Computed values

MACE-MPA-0 (machine-learned potential) gives Y₂AsSb (space group P3m1) (under 1.5 GPa) a volume of 27.2 Å³ per atom. rVV10 predicts that C₄H₆As₁₀ (space group P2₁/c) has a volume of 18.0 Å³ per atom. DFT-PBEsol predicts that ScZr₅Co₆ (space group Immm) (in the ferromagnetic phase) has a volume of 15.3 Å³ per atom. In the lab, C14H24Si2 (C2/m) shows a volume of 10.27 Å³/atom (173 K, diffraction). PET-OMAD-S+D3(BJ) (machine-learned potential) predicts that C₁₄H₂₄Si₂ (space group C2/m) has a volume of 9.1 Å³ per atom. PET-OMAD-S (machine-learned potential) predicts that Cu₄Ge₂Se₃S₃ (space group Pmm2) (ordering with Pmm2 symmetry, 56% of pairs unlike) has a volume of 19.5 Å³ per atom. PET-OMAD-S (machine-learned potential) gives Cu₂CdSiSe₂Te₂ (space group Fmm2) ((100) in-plane biaxial strain of -0.75%) a volume of 24.4 Å³ per atom. DFT-r2SCAN gives ScRu₂As₂ (space group I4/mmm) a volume of 16.7 Å³ per atom. DFT-PBEsol predicts that Ti₂MoWPt₂Al₁₀ (space group Fmm2) (under 5 GPa) has a volume of 14.5 Å³ per atom.